First-principles data

When Mo2S3Se (alloy, P63/mmc) is measured, the optical gap is 1.79 eV (1 layer, photoluminescence). Within DFT-r2SCAN, Mo2S3Se in P21/m is found to have a theoretical band gap of 0.91 eV. Within r2SCAN+rVV10, a free-standing 2D crystal of rhombohedral WSeTe in No. 160 (layer count 2) is found to have a theoretical band gap of 0.81 eV. Measurements on bulk Al2O3 (α (sapphire), R-3c) find a band gap of 8.8 eV. Within DFT-PBEsol, the (010) face of orthorhombic aluminium oxide (Al2O3) in No. 60 (film thickness 7.2 Å) is found to have a theoretical band gap of 2.42 eV. In experiments on bulk LiInTe2 (chalcopyrite, I-42d), the band gap is 1.46 eV. The (110) face of chalcopyrite lithium indium telluride (film thickness 13.8 Å) was studied in DFT-PBEsol, where its theoretical band gap equals 1.56 eV. Within DFT-PBEsol, the (010) face of orthorhombic SnGeSi4 in No. 44 (slab thickness 4.0 Å, H-passivated) is found to have a theoretical band gap of 1.49 eV. Measurements on bulk PbI2 (4-layer polytype, P63mc) find a band gap of 2.56 eV (4.2 K). Within HSE06@PBE, a free-standing 2D crystal of hexagonal lead diiodide (PbI2) in No. 186 (layer count 2) is found to have a theoretical band gap of 3.09 eV. Experimentally, bulk Ag (phase not stated) has a band gap of 0 eV (a metal, no gap). Within DFT-r2SCAN, the (0001) face of 4H-elemental silver (film thickness 16.5 Å) is found to have a theoretical band gap of 0.00 eV. Within DFT (LDA), the (11-20) surface of Cs2ClI in R-3m (10.0 Å film) is found to have a theoretical band gap of 3.60 eV. The (110) face of CsCl-type VMn (film thickness 6.0 Å) was studied in DFT-PBE (remark: doubtful), where its theoretical band gap equals 0.00 eV. Within DFT (LDA), a free-standing 2D crystal of monoclinic TaPtS3Se in No. 6 (layer count 2) is found to have a theoretical band gap of 0.00 eV. Within DFT-PBEsol, the (110) face of cubic tantalum monocarbide (film thickness 9.5 Å) is found to have a theoretical band gap of 0.00 eV. monoclinic HfNbS4 in No. 10 was studied in optB88-vdW, where its theoretical band gap equals 0.00 eV. Within optB88-vdW, monoclinic SnGeSe3S in No. 6 is found to have a theoretical band gap of 0.00 eV. Within DFT-PBE, a free-standing 2D crystal of GeBiSbSe4 is found to have a theoretical band gap of 0.69 eV. The (110) face of tetragonal MgZrRuIn in No. 99 (film thickness 11.6 Å) was studied in DFT-PBEsol, where its theoretical band gap equals 0.00 eV. In the lab, bulk ScN (Fm-3m) shows a band gap of 0.9 eV. Within LDA (VWN), the (001) face of rock salt scandium mononitride (film thickness 9.0 Å) is found to have a theoretical band gap of 0.00 eV.